Computed values

## SrSiO3 (I-4)
DFT-r2SCAN results
net spin moment: 0.00 μ_B/atom

## MnNiAl (P4mm)
DFT-r2SCAN results
net spin moment: 0.00 μ_B/atom

## Zn2NiCo2Se5 (C222_1)
DFT-r2SCAN results
net spin moment: 0.00 μ_B/atom

## 2H-CuFeO2 (P63/mmc)
r2SCAN+U results
net spin moment: 0.00 μ_B/atom
experimental value: CuFeO2 (delafossite, rhombohedral, R-3m): saturation moment per atom = 1.25 μB (powder, in a saturating field, 8 K, pulsed-field magnetization)

## CsCl-type TaW
DFT-PBEsol results
net spin moment: 0.00 μ_B/atom

## CsMnCl4 (P4/mmm)
r2SCAN+U+rVV10 results
net spin moment: 0.67 μ_B/atom

## Pt2MnAl (I4/mmm)
DFT-r2SCAN results
net spin moment: 1.09 μ_B/atom

## full-Heusler Ni2MnAl
DFT-PBE results
net spin moment: 1.03 μ_B/atom

## manganous oxide (MnO) (P4_2/mnm)
PBE+U results
net spin moment: 0.00 μ_B/atom

## LaCoO2F (Pnma)
DFT-r2SCAN results
net spin moment: 0.00 μ_B/atom

## MnFe6PtN2 (P4/mmm)
DFT-r2SCAN results
net spin moment: 2.04 μ_B/atom

## NaFeO2 (I-42d)
r2SCAN+U results
net spin moment: 0.00 μ_B/atom
experimental value: NaFeO2 (R-3m): saturation moment per atom = 1.25 μB (in a saturating field, pulsed-field magnetization to 25 T)

## Fe3AlO6 (R32)
PBE+U results
net spin moment: 0.00 μ_B/atom

## YMnAsO (P4/nmm)
r2SCAN+rVV10 results
net spin moment: 0.00 μ_B/atom

## Lu3Zn2P3O2 (P3m1)
DFT-r2SCAN results
net spin moment: 0.00 μ_B/atom

## BaLaFe2O5 (P4/mmm)
r2SCAN+U results
net spin moment: 0.00 μ_B/atom